LuHfNO2 (space group Imma, orthorhombic) by HSE06 hybrid DFT (remark: doubtful: it includes the strain energy of another functional's geometry) -> formation energy per atom -2.85 eV/atom
Ba2SrInO (space group P4/mmm) by MS-PBEl -> formation energy per atom -1.24 eV/atom
Fe2NiPd (space group P4/mmm, tetragonal) by RPA@PBEsol (remark: doubtful: it includes the strain energy of another functional's geometry) -> formation energy per atom -0.10 eV/atom
Y2Zn2Cu (space group C2/m) by r2SCAN meta-GGA -> formation energy per atom -0.35 eV/atom
RuCu (space group Pm-3m, cubic) by PET-OMat-S (machine-learned potential) -> formation energy per atom 0.44 eV/atom
Ga2Al2N3Sb (space group R3m, rhombohedral) by r2SCAN meta-GGA -> formation energy per atom -0.65 eV/atom
Ir7Sn (space group Fm-3m, cubic) by WC (remark: doubtful: it includes the strain energy of another functional's geometry) -> formation energy per atom 0.03 eV/atom
V10Fe (space group C2/m, monoclinic) by MACE-MPA-0 (machine-learned potential) -> formation energy per atom -0.06 eV/atom
diplatinum silicide (space group P63/mmc, hexagonal) by LAK (remark: doubtful: it includes the strain energy of another functional's geometry) -> formation energy per atom -0.38 eV/atom; vs experiment: Pt2Si (I4/mmm): formation enthalpy = -190 kJ/mol (298.15 K, calorimetry)
V2Ni7 (space group C2/m) by DFT-LDA (remark: doubtful: it includes the strain energy of another functional's geometry) -> formation energy per atom -0.10 eV/atom
RuCu5 (space group P4/mmm) by BLYP (remark: doubtful: it includes the strain energy of another functional's geometry) -> formation energy per atom 0.16 eV/atom
InBSbAs (space group Pmm2, orthorhombic) by PET-OMat-S (machine-learned potential) -> formation energy per atom 0.30 eV/atom
CuGeP2 (space group Ama2, orthorhombic) by SevenNet-0 (machine-learned potential) -> formation energy per atom 0.03 eV/atom
Pd3C (space group R-3c, rhombohedral) by PET-OMat-S (machine-learned potential) -> formation energy per atom 0.14 eV/atom
Cs2PtIClBr2 (space group Pm, monoclinic) by r2SCAN meta-GGA -> formation energy per atom -1.44 eV/atom
Ta3Mo5 (space group Imm2, orthorhombic) by PET-OMAD-S (machine-learned potential) -> formation energy per atom -0.14 eV/atom